Simulation summary

1. BiSbSeTe2 (R3m), sheet, 1 layer: PBE+D3(BJ) (remark: doubtful) ionization potential 5.07 eV
2. ordered Ga₀.₂Al₀.₈Sb (100) (Imm2, no. 44), d_slab = 8.7 Å: SCAN ionization potential 5.00 eV
3. silicon nitride, (0001)-cut slab, ~7 Å thick, outermost N replaced by Sb: DFT (PBE) ionization potential 5.22 eV
4. alpha-tin monosulfide (010) (Pnma, no. 62), d_slab = 6.0 Å: HSE06@PBE ionization potential 5.50 eV [experimental value: SnS (Pnma): ionisation energy 4.71 eV (single crystal, 300 K, XPS)]
5. MgZnO2 (R-3m), (10-10) surface, 5.2 Å film: DFT (PBEsol) ionization potential 4.09 eV
6. AgAuCd2Sb2 (R3m), (11-20) surface, 4.7 Å film: DFT (PBE) ionization potential 4.83 eV
7. ordered Hf₀.₅Ti₀.₅O₂ (001) (P2/c, no. 13), d_slab = 5.1 Å: DFT (PBE) ionization potential 6.11 eV
8. ZrSSe, 2D form: revPBE ionization potential 5.70 eV
9. boron arsenide (P6₃/mmc, no. 194), 2D form, 3 layers thick: r2SCAN meta-GGA ionization potential 5.18 eV
10. alpha-CdSO4 (Pmn21), (100) surface, 13.2 Å film: DFT (PBE) ionization potential 7.59 eV
11. GeS2 (P3221), (0001) surface, 9.2 Å film: DFT (PBE) ionization potential 6.39 eV
12. InGaNAs (112̄0) (P3m1, no. 156), d_slab = 5.6 Å: DFT (PBEsol) ionization potential 5.14 eV
13. ordered Cd₀.₅Hg₀.₅Te (112̄0) (P3m1, no. 156), d_slab = 6.9 Å: DFT (PBEsol) ionization potential 5.32 eV
14. ordered Cd₀.₈Zn₀.₂Te (100) (Imm2, no. 44), d_slab = 6.9 Å: DFT (PBE) ionization potential 5.28 eV
15. ordered ZnSe₀.₅Te₀.₅ (112̄0) (P3m1, no. 156), d_slab = 4.1 Å: HSE06@PBE ionization potential 6.34 eV
16. sodium thioarsenate (001) (P4̄2₁c, no. 114), d_slab = 14.4 Å: HSE06@PBE ionization potential 6.67 eV
17. ordered In₀.₇₅Ga₀.₂₅Te (100) (I4̄2m, no. 121), d_slab = 4.1 Å: DFT (PBE) ionization potential 4.94 eV
18. InNbO4 (P2/c), (001) surface, 10.4 Å film: PW91 ionization potential 6.81 eV
19. hafnium oxide (100) (P4₂/nmc, no. 137), d_slab = 5.3 Å: HSE06@PBE ionization potential 5.88 eV
20. wurtzite boron nitride (101̄0), d_slab = 6.6 Å: DFT (PBE) ionization potential 5.67 eV
21. SrGeTeS6 (P312), (11-20) surface, 12.7 Å film: r2SCAN meta-GGA (remark: doubtful: the cells may differ in a second way, such as a distortion that only some of them made, so their differences needn't come from the stated change) ionization potential 6.60 eV
22. Al5P2As3 (I-4m2), (100) surface, 7.9 Å film: r2SCAN meta-GGA ionization potential 5.72 eV
23. ordered W₀.₅Mo₀.₅N (112̄0) (P3m1, no. 156), d_slab = 5.8 Å: r2SCAN+rVV10 ionization potential 4.17 eV
24. SnGe₃N₂Br₂, 2D form: HSEsol (remark: doubtful) ionization potential 5.76 eV
25. 2H-gallium phosphide (101̄0), d_slab = 10.1 Å: revPBE ionization potential 5.16 eV [experimental value: GaP (F-43m): ionisation energy 6.01 eV]
26. InGa₅Te₅Se, 2D form: HSE06 hybrid DFT (remark: doubtful) ionization potential 5.74 eV
27. CdHgSe2 (P3m1), (11-20) surface, 6.6 Å film: r2SCAN meta-GGA ionization potential 5.95 eV
28. HfSiC₂ (112̄0) (R3m, no. 160), d_slab = 6.6 Å: DFT (PBEsol) ionization potential 3.81 eV
29. orthorhombic magnesium silicon nitride (010), d_slab = 16.2 Å: DFT (PBEsol) (remark: doubtful: the k-points may have missed a band edge, or a crossing of bands) ionization potential 5.54 eV
30. Sn₂SiGe₃ (100) (Imm2, no. 44), film thickness: 4.2 Å, termination: H: DFT (PBE) ionization potential 4.80 eV
31. chalcopyrite CuInSe2 (I-42d), (110) surface, 4.1 Å film: DFT (PBEsol) ionization potential 5.32 eV [experimental value: CuInSe2 (I-42d): ionisation energy 5.65 eV (single crystal, (011) face, photoelectron spectroscopy)]
32. CaAlAs (112̄0) (P3m1, no. 156), d_slab = 5.9 Å: DFT (PBEsol) ionization potential 3.91 eV